DFT results

Calculations on monoclinic B1 N5 Si2 Zn2 (P2<sub>1</sub>) with DFT (r2SCAN) yield an atomic volume of 9.3 Å^3/atom.

Calculations on rhombohedral Cr1 F6 Ru1 (R-3) with r²SCAN+U yield an atomic volume of 11.9 Å^3/atom.

With DFT (r2SCAN), we obtain for tetragonal B2 C2 Y1 (I4/mcm) an atomic volume of 10.2 Å^3/atom.

Measurements on Cs1 Cu5 S3 (Pmma) find a volume of 18.95 Å³/atom (diffraction). With DFT-PBE, we obtain for orthorhombic Cs1 Cu5 S3 (Pmma) an atomic volume of 19.3 Å^3/atom.